Computed values

We ran DFT-PBEsol on TlSe-type TlInS2 and found that its mean atomic volume is 25 Å³/atom. Experimentally, TlInS2 (P63/mmc) has a volume of 23.43 Å³/atom (diffraction).
We ran DFT-PBEsol on cubic K4H3I in Pm-3m, No. 221 and found that its mean atomic volume is 32 Å³/atom.
When antifluorite Li2S in Fm-3m (-1% uniaxial strain along [111]) is calculated with DFT-PBE, the mean atomic volume is 15 Å³/atom. Experiment gives unstrained Li2S (Fm-3m) a volume of 15.62 Å³/atom (diffraction).
We ran PET-OMAD-S (machine-learned potential) on tetragonal Na2HCl in P4/mmm, No. 123 and found that its mean atomic volume is 19 Å³/atom.
When Na3As-type Li3P ((11-20) plane strained biaxially by +1%) is calculated with DFT-PBEsol (remark: doubtful), the mean atomic volume is 15 Å³/atom. Experiment gives unstrained Li3P (P63/mmc) a volume of 14.63 Å³/atom (167 K, diffraction).
When hexagonal close-packed Sr is calculated with DFT-PBE, the mean atomic volume is 55 Å³/atom. Measurements on Sr (Fm-3m) find a volume of 56.32 Å³/atom (diffraction).
When cubic Mg2Sn is calculated with PET-MAD-S 1.6 (machine-learned potential), the mean atomic volume is 26 Å³/atom. In experiments on it, the volume is 25.80 Å³/atom (diffraction).
When cubic ZrCoBi in F-43m, No. 216 is calculated with PET-OMat-S (machine-learned potential), the mean atomic volume is 20 Å³/atom.